DFT results

B20 ruthenium monosilicide, uniaxial strain ε = +2.4% along [110] by LDA (remark: doubtful: the gap is so narrow that the bands may be crossed or inverted) -> calculated E_g^dir 0.268 eV [experimental value: unstrained RuSi (P213): band gap 0.31 eV (activated resistivity)]
triclinic GaAlAu₂SSe₃ (P1), in the Ag₂AlGaSSe₃ lattice by HSE -> calculated E_g^dir 2.557 eV
trigonal Mg₃S₂Te (P-3m1), -3% axial strain along [11-20] at fixed cross-section by HSE -> calculated E_g^dir 1.621 eV, total energy per atom referenced to zero strain 7.881 meV/atom, σ (uniaxial, tension positive) -4.306 GPa
orthorhombic CH₃SiNO (Pnma), (001) biaxial strain, ε = +1% by RS-DDH -> calculated E_g^dir 9.358 eV
monoclinic Ba₂GeSe₄ (P2₁/m) by HSE -> calculated E_g^dir 2.482 eV
CaN6 (Fddd), -1.2% biaxial strain in the (100) plane by B3PW91 -> calculated E_g^dir 5.068 eV
trigonal Mn₂CaO₈ (P-3m1) by DD-RSH-CAM -> calculated E_g^dir 4.718 eV
trigonal Zn₅Hg₃S₆Te₂ (P3m1), uniaxial strain ε = +1% along [0001] by revPBE0 -> calculated E_g^dir 1.228 eV, total energy per atom referenced to zero strain 0.707 meV/atom, σ (uniaxial, tension positive) 0.938 GPa
rhombohedral Ga₄In₃P₆As (R3m) by HSE -> calculated E_g^dir 1.498 eV
tetragonal GaAgNaBO₄ (I-4) by HSE -> calculated E_g^dir 4.044 eV
triclinic C₁₆H₁₂N₂O₈PtS₄ (P-1) by HSE06+D3(BJ) (remark: doubtful: the cell isn't fully relaxed) -> calculated E_g^dir 2.137 eV, hole effective mass (harmonic mean over directions) 7.592 m_e
monoclinic Bi₂Ba₂O₇ (C2/m) by GW (G0W0@r²SCAN) -> calculated E_g^dir 3.162 eV
tetragonal LiAg₂SbTe₄ (I-42m) by r²SCAN -> calculated E_g^dir 0.259 eV
alpha-boron, uniaxial strain ε = +0.8% along [11-20] by HSE -> calculated E_g^dir 2.496 eV, hole effective mass (harmonic mean over directions) 0.274 m_e, total energy per atom referenced to zero strain 0.606 meV/atom, σ (uniaxial, tension positive) 3.512 GPa [experimental value: B (amorphous): smallest direct gap 1.38 eV (film, from spectral dependence of imaginary permittivity, optical constants); unstrained B (β-rhombohedral, R-3m): hole mass 1.8 m_e]
Ca4Bi4O8IBr3 (Cm), -1% biaxial strain in the (010) plane by r²SCAN -> calculated E_g^dir 3.786 eV
tetragonal xenon tetrafluoride (I4/m), pressure: 4 GPa by evGW@r²SCAN -> calculated E_g^dir 8.094 eV